rev-vdW-DF2 run on cubic perovskite BaMoO3 (space group Pm-3m), Se substituting for Mo, 1 in 8 (remark: doubtful: the cell's symmetry or starting geometry may have kept it from a lower structure) finished: substitution energy = 5.82 eV
r2SCAN+D3(BJ) run on (010) Ag4SiSe4 surface (space group Cm, no. 8), 13.2 Å film finished: electron affinity = 5.55 eV
r2SCAN+rVV10 run on Mg3Rh2PdIn3 (space group P-62m, no. 189), Cu_Rh defect, 1 in 6 finished: density of states within about 0.4 eV of the Fermi level = 0.405 states/eV per atom
GGA-PBEsol run on (110) V3C surface (space group Cmcm, no. 63), 8.4 Å film finished: work function = 3.84 eV
r2SCAN+D3(BJ)-ATM run on (010) Y2Zr2O7 surface (space group C2/m, no. 12), 4.7 Å film finished: surface energy = 1.46 J/m²
HSE03 run on LiTl4F5 (space group I4/m, no. 87) finished: theoretical widest gap near the Fermi level = 3.457 eV, theoretical gap between filled and empty levels = 3.457 eV
PET-OMat-S (machine-learned potential) run on (11-20) Ti4CuGaN2 surface (space group P-6m2, no. 187), 5.9 Å film finished: surface energy = 2.00 J/m²
r2SCAN meta-GGA run on Hf2N (space group Pnnm, no. 58) finished: lattice constant a = 5.183 Å, lattice constant b = 5.491 Å, lattice constant c = 3.229 Å, density = 13.41 g/cm³, mean distance to the nearest neighbour = 2.233 Å, shortest distance between two atoms = 2.233 Å
r2SCAN meta-GGA run on β-TeO3 finished: volume = 11.5 Å³ per atom [measured: volume 11.35 Å³/atom (diffraction)]
r2SCAN meta-GGA run on Si2N2O (space group Cmc21, no. 36), In_Si defect, 1 in 16 finished: theoretical widest gap near the Fermi level = 4.849 eV, theoretical gap between filled and empty levels = 0.000 eV
r2SCAN+rVV10 run on HfZr4Ag (space group P4/mmm), (110) surface, 4.4 Å film finished: density of states within about 0.2 eV of the Fermi level = 1.063 states/eV per atom
r2SCAN meta-GGA run on NbMoN2 (space group P63/mmc, no. 194), F_N defect, 6.25% F (remark: doubtful: the cells may differ in a second way, such as a distortion that only some of them made, so their differences needn't come from the stated change) finished: density of states within about 0.4 eV of the Fermi level = 0.288 states/eV per atom